Computed values

formula & space group & case & theory & V/N [A^3/atom] & experimental value \\
\hline
tetragonal CsNaCdSnS4 & I-4 & - & PET-OMAD-S (machine-learned potential) & 28 & - \\
rhombohedral CuSnTe2 & R-3m & - & PBEsol & 24 & - \\
trigonal Ti2V4CN5 & P3m1 & - & PET-OMat-S (machine-learned potential) & 9 & - \\
monoclinic LiSn2I5 & C2 & - & r2SCAN & 40 & - \\
triclinic Hf2Cl4IBr3 & P1 & - & rVV10 & 31 & - \\
InAl5As3P3 & P3m1 & - & PET-OMAD-S (machine-learned potential) & 22 & - \\
WHfSi2 & Imm2 & - & SevenNet-l3i5 (machine-learned potential) & 16 & - \\
trigonal Al2B2P3As & P3m1 & - & PBEsol & 16 & - \\
orthorhombic GeN & Pnnm & - & r2SCAN & 15 & - \\
orthorhombic Ca3SiO & Imma & uniaxial strain ε = -2.4% along [010] & HSE06 & 21 & unstrained Ca3SiO (Pnma): volume 20.98 Å³/atom (diffraction) \\
hexagonal LaNi3Cu2 & P6/mmm & - & PET-OMat-S (machine-learned potential) & 15 & - \\
CaLaFe2C2 & Imma & - & PET-OMat-S (machine-learned potential) & 17 & - \\